Calculated properties

HSE12s predicts that trigonal InGa2PAs2 (P3m1, no. 156) has a calculated largest Eg near the Fermi energy of 0.717 eV and a calculated gap between the highest occupied and lowest unoccupied levels of 0.717 eV.
r2SCAN+rVV10 gives a tin-for-molybdenum substitution (Sn(Mo)) in rocksaline MgMoN2 (1 in 8) a calculated largest Eg near the Fermi energy of 0.436 eV and a calculated gap between the highest occupied and lowest unoccupied levels of 0.000 eV.
r²SCAN gives monoclinic NaLiH2S2 (C2, no. 5) a calculated largest Eg near the Fermi energy of 3.840 eV and a calculated gap between the highest occupied and lowest unoccupied levels of 3.840 eV.
r2SCAN+D3(BJ) gives F substituting for Cl in Zr2Br3Cl3 (P-62m) (1 in 9) a calculated largest Eg near the Fermi energy of 1.824 eV and a calculated gap between the highest occupied and lowest unoccupied levels of 0.429 eV.
r²SCAN gives the neutral fluorine interstitial (F(i)) in orthorhombic Ga5AlN6 (C222, no. 21) (24-atom cell) a calculated largest Eg near the Fermi energy of 2.603 eV and a calculated gap between the highest occupied and lowest unoccupied levels of 0.000 eV.
AM05 gives wurtzite BeO (P63mc) a calculated largest Eg near the Fermi energy of 7.696 eV and a calculated gap between the highest occupied and lowest unoccupied levels of 7.696 eV. Measurements on it find a band gap of 10.5 eV.
HISS gives a neutral missing tellurium atom (v(Te)) in a sheet of TeAsCl (36-atom cell) a calculated largest Eg near the Fermi energy of 1.988 eV and a calculated gap between the highest occupied and lowest unoccupied levels of 1.988 eV.
HSE06 gives trigonal W3MoSe2Te6 (P3m1, no. 156) a calculated largest Eg near the Fermi energy of 0.705 eV and a calculated gap between the highest occupied and lowest unoccupied levels of 0.705 eV.
r²SCAN predicts that a neutral missing germanium atom (v(Ge)) in NaInGe2O6 pyroxene (40-atom cell) has a calculated largest Eg near the Fermi energy of 1.952 eV and a calculated gap between the highest occupied and lowest unoccupied levels of 1.952 eV.
HISS gives monoclinic SrS2 (strontium disulfide) (C2/c, no. 15) a calculated largest Eg near the Fermi energy of 3.159 eV and a calculated gap between the highest occupied and lowest unoccupied levels of 3.159 eV. As measured, SrS2 (C2/c) has a band gap of 2.47 eV (nanostructure, diffuse reflectance).
LDA predicts that a gold-for-vanadium substitution (Au(V)) in scheelite-type yttrium vanadate (1 in 4) has a calculated largest Eg near the Fermi energy of 1.033 eV and a calculated gap between the highest occupied and lowest unoccupied levels of 0.000 eV. In experiments on undoped YVO4 (zircon, I41/amd), the band gap is 3.8 eV (single crystal, optical absorption and reflectance).
TM gives a lead-for-niobium substitution (Pb(Nb)) in monoclinic wolframite scandium orthoniobate (1 in 4) a calculated largest Eg near the Fermi energy of 2.840 eV and a calculated gap between the highest occupied and lowest unoccupied levels of 0.000 eV. In experiments on undoped ScNbO4 (monoclinic wolframite-type, P2/c), the band gap is 4.8 eV (powder, UV-vis diffuse reflectance).
HSE06 predicts that a neutral Cl vacancy (2-fold site) in KAgCl3 (C2/c) (30-atom cell) (remark: doubtful) has a calculated largest Eg near the Fermi energy of 2.686 eV and a total spin moment ms of the cell of 3 μB.
PBEsol+D3(BJ) gives Ag substituting for Cd in Na2YbCdSb2 (Pmc21) (1 in 4) (remark: 4f levels left out) a calculated largest Eg near the Fermi energy of 0.325 eV and a calculated gap between the highest occupied and lowest unoccupied levels of 0.000 eV.
GW (G₀W₀@PBE) gives orthorhombic BiInS3 (Pnma, no. 62) a calculated largest Eg near the Fermi energy of 2.060 eV and a calculated gap between the highest occupied and lowest unoccupied levels of 2.060 eV. Measurements on BiInS3 (Pnma) find a band gap of 1.3 eV (film, 500 nm, optical absorption).
DD-PBE0 gives rhombohedral InAl2N3 (R3, no. 146) a calculated largest Eg near the Fermi energy of 3.462 eV and a calculated gap between the highest occupied and lowest unoccupied levels of 3.462 eV.
DD-r2SCANH gives Bi substituting for Se (next to 4 Zn) in Cd2Zn2SSe3 (P3m1) (1 in 12) (remark: doubtful: the k-mesh, or the interpolation on it, may be too coarse) a calculated largest Eg near the Fermi energy of 0.915 eV.
PBEsol predicts that Sn substituting for Bi (site 2 of 2) in Pb3Bi2S6 (C2/m) (12.5% Sn) has a calculated largest Eg near the Fermi energy of 0.222 eV and a calculated gap between the highest occupied and lowest unoccupied levels of 0.000 eV.
DD-RSH-CAM predicts that the neutral hydrogen interstitial (H(i)) in trigonal CsHgAlF6 (P312, no. 149) (27-atom cell) (remark: doubtful) has a calculated largest Eg near the Fermi energy of 4.476 eV.
r²SCAN gives Bi substituting for Sn in Ba3MnSn2O9 (P-3m1) (1 in 4) a calculated largest Eg near the Fermi energy of 0.346 eV and a calculated gap between the highest occupied and lowest unoccupied levels of 0.000 eV.
r2SCAN+D3(BJ)-ATM gives a hydrogen-for-oxygen substitution (H(O)) (site 2 of 3) in orthorhombic dibarium silicate (1 in 16) a calculated largest Eg near the Fermi energy of 4.067 eV and a calculated gap between the highest occupied and lowest unoccupied levels of 0.172 eV.
ωB97X predicts that orthorhombic Mg3ZnO4 (Imm2, no. 44) has a calculated largest Eg near the Fermi energy of 8.877 eV and a calculated gap between the highest occupied and lowest unoccupied levels of 8.877 eV.
HSE06+D3(BJ) predicts that a neutral missing indium atom (v(In)) in monoclinic InTeI (C2/m, no. 12) (36-atom cell) has a calculated largest Eg near the Fermi energy of 1.151 eV, a calculated gap between the highest occupied and lowest unoccupied levels of 1.151 eV, a total spin moment ms of the cell of 1 μB and a highest spin moment of any atom of 0.403 μB.
HSE06+D3(BJ) gives trigonal TiSn2S2Se4 (P-3m1, no. 164) a calculated largest Eg near the Fermi energy of 0.608 eV and a calculated gap between the highest occupied and lowest unoccupied levels of 0.608 eV.